{"compound": "(100)-oriented Ti2Pt3Zn surface", "space_group": "C2/m, #12", "system": "film 12.3 angstroms in thickness", "method": "SOGGA", "total magnetic moment per atom [Bohr magnetons per atom]": 0.06}
{"compound": "Zr2NiZn3", "system": "(10-10) film, thickness: approx. 9 Å, indexing: ordered cell, substitution: Li for outermost Zn", "method": "HSE12", "total magnetic moment per atom [Bohr magnetons per atom]": 0.42}
{"compound": "(100)-oriented MnGe4Se5 surface", "space_group": "I4, #79", "system": "film 8.7 angstroms in thickness", "method": "PBEsol", "total magnetic moment per atom [Bohr magnetons per atom]": 0.50}
{"compound": "rutile molybdenum(IV) oxide", "method": "HSE06", "total magnetic moment per atom [Bohr magnetons per atom]": 0.67}
{"compound": "divanadium trisulfide (V2S3)", "space_group": "R-3c, #167", "system": "(11-20) slab, film 11.2 angstroms in thickness", "method": "r2SCAN", "total magnetic moment per atom [Bohr magnetons per atom]": 0.80}
{"compound": "(11-20)-oriented Ba2RhNi surface", "space_group": "R3m, #160", "system": "film 8.5 angstroms in thickness", "method": "HSE06", "total magnetic moment per atom [Bohr magnetons per atom]": 0.26}
{"compound": "(11-20)-oriented RhCoNiAl3 surface", "space_group": "P3m1, #156", "system": "film 8.2 angstroms in thickness", "method": "HSE06", "total magnetic moment per atom [Bohr magnetons per atom]": 0.25}
{"compound": "HoCuAs2", "space_group": "P4/nmm", "method": "r2SCAN+SOC", "total magnetic moment per atom [Bohr magnetons per atom]": 0.96}
{"compound": "GdScGe", "space_group": "I4/mmm, #139", "method": "HSE06", "total magnetic moment per atom [Bohr magnetons per atom]": 2.65, "observed": "saturation moment per atom = 2.467 μB (magnetization at 70 kOe)"}
{"compound": "rock-salt chromium(III) nitride", "space_group": "Fm-3m, #225", "method": "LDA (VWN)", "remark": "not the ground state", "total magnetic moment per atom [Bohr magnetons per atom]": 0.74}
{"compound": "UWB4", "space_group": "Cmmm, #65", "method": "r2SCAN", "remark": "doubtful", "total magnetic moment per atom [Bohr magnetons per atom]": 0.31}
{"compound": "Cs2PuO2Cl4", "space_group": "C2/m", "system": "(001) surface, 11.8 Å film", "method": "r2SCAN", "total magnetic moment per atom [Bohr magnetons per atom]": 0.22}